Calculated properties

| compound | symmetry | system | theory | remark | volume per atom [Å³ per atom] | experimental value |
|---|---|---|---|---|---|---|
| TiCoAgAl | I-4m2, no. 119 | - | DFT-r2SCAN | - | 14.3 | - |
| Nb₃TiSi₂Sn₂ | P-6m2, no. 187 | - | DFT-PBEsol | - | 18.6 | - |
| TiNiPtAl | F-43m | - | DFT-r2SCAN | - | 13.9 | - |
| W₃CrO₁₂ | Cm, no. 8 | P = 10 GPa | rev-vdW-DF2 | - | 12.9 | - |
| Cu2NiSn | R3m | at 10 GPa | DFT-r2SCAN | - | 12.7 | Cu2NiSn (Fm-3m) at ambient pressure: volume = 13.26 Å³/atom (diffraction) |
| Ag₂CoAl₃ | P3m1, no. 156 | - | DFT-r2SCAN | - | 15.3 | - |
| Zn₃Hg₃Se₅Te | P3m1, no. 156 | - | DFT-r2SCAN | - | 27.0 | - |
| Hg₄SSe₂Te | P2/m, no. 10 | - | PET-OMAD-S (machine-learned potential) | - | 23.3 | - |
| Cr₂W₅ | C2/m, no. 12 | - | SevenNet-l3i5 (machine-learned potential) | - | 15.0 | - |
| hexagonal molybdenum disilicide | - | [11-20] axis strained uniaxially by -1% | DFT-HSE06 | - | 13.1 | unstrained MoSi2 (I4/mmm): volume = 13.42 Å³/atom (diffraction) |
| InB₇P₆As₂ | P3m1, no. 156 | under biaxial strain of -1.6% in the (0001) plane | GFN1-xTB (tight binding) | - | 13.0 | - |
| C₁₄H₂₄Si₂ | C2/m, no. 12 | - | r²SCAN+D3(BJ) | doubtful: the cell isn't fully relaxed | 9.5 | volume = 10.27 Å³/atom (173 K, diffraction) |